DFT results

## orthorhombic SSn(100) (#19), terminated by Sn over Sn and S, from the bulk band edges
r²SCAN+rVV10 results
VBM depth below vacuum: 5.26 eV
lab value: SSn (orthorhombic (GeS-type, Pnma)): ionisation energy = 4.87 eV ((100) face, XPS secondary cut-off)

## Al2Se3 (Cc), (010) surface, ending in Al over AlSe3, from the bulk band edges
hybrid DFT (HSE06) results
VBM depth below vacuum: 6.26 eV

## orthorhombic BeMgO$_2$(010) (#33), terminated by O over MgBe, from the bulk band edges
hybrid DFT (HSE06) results
VBM depth below vacuum: 7.09 eV

## Fe(BF4)F (C2/c), (001) surface, ending in half a plane of Fe over F, from the bulk band edges
r²SCAN+U results
VBM depth below vacuum: 6.79 eV